| Compound | Space group | System | Method | Remark | Result | experiment |
|---|---|---|---|---|---|---|
| trigonal kalsilite (KAlSiO4) | - | (0001) biaxial strain, ε = -2% | GLLB-SC | - | mean electron effective mass 0.54 electron masses | - |
| Au6CdZrSe6 | R3 | (0001) biaxial strain, ε = +0.75% | HSE06 hybrid DFT | - | calculated smallest direct gap 1.394 eV | - |
| PdIr3GeSi | Pmma | - | DFT (PBEsol) | doubtful: it includes the strain energy of another functional's geometry | formation energy -0.23 eV per atom | - |
| CdHgTe2 | P-4m2 | - | PBE+D3(BJ) | - | bulk modulus 40 GPa | - |
| hexagonal rubidium antimonide | P63/mmc | uniaxial strain ∥ [1-100]: -4.5%, transverse dimensions constant | revPBE+D3 | without LO-TO splitting | highest zone-center phonon frequency 96 cm⁻¹ | - |
| fresnoite-type Rb2V3O8 | - | - | PBE+U | - | largest spin moment on one atom 1.020 μB | - |
| trigonal magnesium antimonide | - | - | PET-OMat-S+D3(BJ) (machine-learned potential) | - | formation energy -0.34 eV per atom | formation enthalpy -313 kJ/mol (trigonal, 298 K) |
| CuCrO2 | C2/m | - | DFT (PBE) | - | density 5.531 g/cm³; mean distance to the nearest neighbour 1.898 Å; lattice constant a 5.086 Å; lattice constant b 3.010 Å; lattice constant c 6.012 Å; β of the conventional cell 105.8 ° | - |
| Ca5Ni14B10 | Fmmm | - | DFT (PBE) | - | largest spin moment on one atom 0.000 μB | - |
| inverse perovskite Ba3PbO | - | - | DFT-LDA | - | volume 30.7 Å³ per atom | volume 32.54 Å³/atom (diffraction) |
| YSc5N6 | Pmmm | - | DFT (PBEsol) | - | volume 11.7 Å³ per atom | - |
| wurtzite SiGe | P63mc | - | MS2 | - | mean electron effective mass 0.28 electron masses | - |
| B4PN3 | P-43m | - | DFT (PBEsol) | - | bulk modulus 290 GPa | - |
| HgSiBi2 | P3m1 | at a pressure of 1.5 GPa | DFT (PBEsol) | - | calculated band gap 0.00 eV | - |
| ZrSiC2 | R3m | - | PET-MAD-S 1.6+D3(BJ) (machine-learned potential) | doubtful: the cell is unstable against strain in DFT | bulk modulus 159 GPa | - |
| Li2TaNbO6 | R-3 | +4.5% uniaxial strain along [0001] | DFT (PBE) | - | lattice constant a 5.141 Å; lattice constant c 14.48 Å; density 5.769 g/cm³; mean distance to the nearest neighbour 2.006 Å; shortest distance from Ta to its first shell of neighbours 2.014 Å; longest distance from Ta to its first shell of neighbours 2.014 Å | - |
| AlZr2NbO8 | I-4 | [001] axis strained uniaxially by -2% | DFT (PBEsol) | - | volume 10.4 Å³ per atom | - |
| zinc-blende ZnS | F-43m | - | Stillinger-Weber (force field) | - | energy relative to the P63mc (form 1) structure -0.02 meV/atom | - |
| Cd2SeTe | R3m | +2.4% biaxial strain in the (0001) plane | HSEsol | - | calculated band gap 0.90 eV | - |
| Si2GeC | P-4m2 | - | DFT (PBE) | - | volume 15.4 Å³ per atom | - |
| Cd6Se5Te | R3 | [0001] axis strained uniaxially by +2% | PET-OMAD-S (machine-learned potential) | - | energy relative to the unstrained cell 2.047 meV/atom; uniaxial stress, positive in tension 1.145 GPa | - |
| magnetite (Fe3O4) | Fd-3m | +2% uniaxial strain along [001] | DFT (PBEsol) | - | net magnetic moment 0.57 μB per atom | unstrained Fe3O4 (magnetite, Fd-3m): saturation moment per atom 0.586 μB (0 K) |
| cadmium(II) bromide (CdBr2) | - | 2D slab | HSE06@PBE | - | electron affinity 3.80 eV | - |
| tungsten triselenide (WSe3) | P6/mmm | - | DFT (PBE) | - | elastic constant C33 148.2 GPa; elastic constant C44 13.34 GPa | - |
| trigonal GST-147 | - | (0001) biaxial strain, ε = +2.4% | rev-vdW-DF2 | - | volume 32.3 Å³ per atom | - |
| SrCdCr4O8 | Immm | - | PBE+U | - | formation energy -2.16 eV per atom | - |
| Ti6AlSiC4 | P-6m2 | [1-100] axis strained uniaxially by -1% | DFT (PBE) | - | density of states within about 0.4 eV of the Fermi level 0.325 states/eV per atom; energy relative to the unstrained cell 1.317 meV/atom; uniaxial stress, positive in tension -3.264 GPa | - |
| thallium arsenic selenide (Tl3AsSe3) | R3m | (10-10) biaxial strain, ε = -1% | PET-MAD-S 1.6 (machine-learned potential) | - | volume 30.2 Å³ per atom | unstrained Tl3AsSe3 (R3m): volume 28.50 Å³/atom (diffraction) |
| tetragonal Ba-122 | - | [001] axis strained uniaxially by -0.8% | PET-OMat-S (machine-learned potential) | - | energy relative to the unstrained cell 0.159 meV/atom; uniaxial stress, positive in tension -0.294 GPa | - |
| LiCu3 | I4/mmm | - | DFT (PBEsol) | - | density of states within about 0.2 eV of the Fermi level 0.313 states/eV per atom; mean Fermi velocity 8.734 10⁵ m/s | - |
| CsHgBr3 | Pm-3m | [111] axis strained uniaxially by -3% | LAK | - | volume 36.3 Å³ per atom | unstrained CsHgBr3 (Pm-3m): volume 38.42 Å³/atom (diffraction) |
| Hf2TiCN2 | Imm2 | (001) biaxial strain, ε = +1.5% | r2SCAN meta-GGA | - | longest distance from N to its first shell of neighbours 2.279 Å; strain normal to the (001) plane -0.789 % | - |